{"formula": "monoclinic Ba2Pd6GeTe", "sg": "C2/m", "xc": "r2SCAN", "cell volume per atom [Å³ per atom]": 23.0}
{"formula": "Mg5Zn2In4", "sg": "Pbam", "xc": "r2SCAN", "cell volume per atom [Å³ per atom]": 21.1}
{"formula": "monoclinic CrP2O6", "sg": "C2/c", "xc": "r²SCAN+U", "cell volume per atom [Å³ per atom]": 12.8}
{"formula": "Ti3Nb2Ge4", "sg": "Pnma", "xc": "r2SCAN", "cell volume per atom [Å³ per atom]": 16.0}
{"formula": "La3Rh", "sg": "Pnma", "xc": "r2SCAN", "cell volume per atom [Å³ per atom]": 31.7}
{"formula": "monoclinic NaCr(SO4)2", "sg": "C2/m", "xc": "r²SCAN+U", "cell volume per atom [Å³ per atom]": 12.0}
{"formula": "tetragonal BaAg2P2", "sg": "I4/mmm", "xc": "r2SCAN", "cell volume per atom [Å³ per atom]": 21.4}
{"formula": "InWOF2", "sg": "P4/mmm", "xc": "r²SCAN+U", "cell volume per atom [Å³ per atom]": 15.0}
{"formula": "rhombohedral K5Pa3Se8", "sg": "R-3m", "xc": "r²SCAN+rVV10", "cell volume per atom [Å³ per atom]": 30.6}
{"formula": "tetragonal Mg5PdAu2In2", "sg": "P4/mbm", "xc": "r2SCAN", "cell volume per atom [Å³ per atom]": 20.2}
{"formula": "rhombohedral MgAg12Zn6", "sg": "R-3", "xc": "r2SCAN", "cell volume per atom [Å³ per atom]": 16.3}
{"formula": "IrSbS", "sg": "P21/c", "experiment": "IrSbS (Pca21): volume 18.23 Å³/atom (diffraction)", "xc": "r2SCAN", "cell volume per atom [Å³ per atom]": 19.3}
{"formula": "A15 Ti3Pt", "experiment": "volume 15.91 Å³/atom (diffraction)", "xc": "r2SCAN", "cell volume per atom [Å³ per atom]": 15.9}
{"formula": "hexagonal Mn3CrO8", "sg": "P6_3mc", "xc": "r²SCAN+U", "cell volume per atom [Å³ per atom]": 10.1}
{"formula": "tetragonal MgMoPd6", "sg": "P4/mmm", "xc": "r2SCAN", "cell volume per atom [Å³ per atom]": 14.9}
{"formula": "monoclinic Rb2Li2CeTe4", "sg": "C2/m", "xc": "r²SCAN+rVV10", "cell volume per atom [Å³ per atom]": 33.5}